We ran MACE-MPA-0 (machine-learned potential) on Na₂Mg₅Sn₃ intermetallic [I4/mmm] and found that its volume per atom is 26.2 Å³ per atom. We ran PBE+D3(BJ) on ZrPtS4 [P2/m] and found that its volume per atom is 19.7 Å³ per atom. Experimentally, TiSi2 (Fddd) has a volume of 14.14 Å³/atom (diffraction). We ran PBEsol on C54 TiSi2 [Fddd] and found that its volume per atom is 13.8 Å³ per atom. We ran PET-OMAD-S (machine-learned potential) on AuCuSn₂ intermetallic [P-3m1] and found that its volume per atom is 20.3 Å³ per atom. When sodium silver gallium sulfide (NaAgGa₂S₄) [C2/m] (at 1 GPa) is calculated with PBE, the volume per atom is 18.6 Å³ per atom. Measurements on SnS (Fm-3m) find a volume of 24.39 Å³/atom (diffraction). When rock-salt tin monosulfide is calculated with LDA, the volume per atom is 22.9 Å³ per atom. When β-tin nitride is calculated with r2SCAN, the volume per atom is 16.7 Å³ per atom. When Ga₂NP [P3m1] (P3m1 order with 38% unlike pairs) is calculated with PBE, the volume per atom is 16.1 Å³ per atom. We ran rev-vdW-DF2 on ordered W₀.₂₅Mo₀.₇₅Se₂ [Pmm2] (+2.25% uniaxial strain along [100]) and found that its volume per atom is 20.8 Å³ per atom. We ran EAM (force field) on NiAg₃ intermetallic [I4/mmm] and found that its volume per atom is 15.9 Å³ per atom. When 1T-hafnium disulfide is calculated with PBE+D3(BJ), the volume per atom is 21.5 Å³ per atom. We ran MACE-MPA-0 (machine-learned potential) on Mo₅Cr₂ intermetallic [Fmmm] (+2% biaxial strain in the (001) plane) and found that its volume per atom is 15.0 Å³ per atom. In experiments on Li (P63/mmc), the volume is 21.34 Å³/atom (78 K, diffraction). We ran r2SCAN on hcp lithium [P6₃/mmc] and found that its volume per atom is 20.7 Å³ per atom. Measurements on HfSiO4 (I41/amd) find a volume of 10.73 Å³/atom (diffraction). When HfSiO₄ (hafnium silicate) [Pc] is calculated with PBE, the volume per atom is 9.9 Å³ per atom. When sodium nickel antimonide (Na₃NiSb₂) [Ibam] is calculated with PBE, the volume per atom is 27.7 Å³ per atom. When hexagonal SmH₃O₃ is calculated with PBE, the volume per atom is 9.5 Å³ per atom.